With HSE06, we obtain for Hf1 O6 Se2 (Pnnm, #58) a calculated minimum direct band gap of 5.77 eV.
With r2SCAN+rVV10, we obtain for Br2 Hf1 S2 (C2/m, #12) an average volume per atom of 25.9 Å³ per atom.
With r2SCAN+U, we obtain for Li4 Mo5 O10 (C2/m, #12) a formation enthalpy of -2.01 eV/atom.
When AgInSe2 (I-42d) is measured, the volume is 27.00 Å³/atom (diffraction). With HSEsol, we obtain for chalcopyrite AgInSe2 an average volume per atom of 27.2 Å³ per atom.
With r²SCAN, we obtain for As1 Li1 Mo3 S5 (Cm, #8) a calculated minimum direct band gap of 1.25 eV.
Calculations on Fe4 K1 Na1 O7 (P63mc, #186) with r²SCAN yield a highest magnetic moment on any atom of 3.50 Bohr magnetons, a spontaneous magnetization of 0.00 T and an energy gain of the FM state over the most stable alternative spin configuration of -392 meV per magnetic atom.
With r²SCAN, we obtain for Al1 Ba1 F6 Tl1 (P4/nmm, #129) a crystal density of 5.65 g/cc and a cohesive energy (E_coh) of 5.03 eV/atom.
With r²SCAN, we obtain for LaLuSe3 (Cmcm) a formation enthalpy of -2.24 eV/atom.
Calculations on Au3 K1 Se2 (P-3m1, #164) with r²SCAN yield a magnetic moment per atom of 0.00 Bohr magnetons per atom.
Calculations on Ba1 Cr1 F4 (I4/mcm, #140) with r2SCAN+U (remark: the magnetic order is undecided) yield a highest magnetic moment on any atom of 3.04 Bohr magnetons, a spontaneous magnetization of 0.46 T and an energy gain of the FM state over the most stable alternative spin configuration of 0.0 meV per magnetic atom.
Calculations on Cl2 I2 Mn1 Ti1 (P2/m, #10) with r2SCAN+U+rVV10 yield an average volume per atom of 28.7 Å³ per atom.
With r2SCAN+U, we obtain for KMn(SeO3)2 (P-1) a calculated minimum direct band gap of 1.47 eV.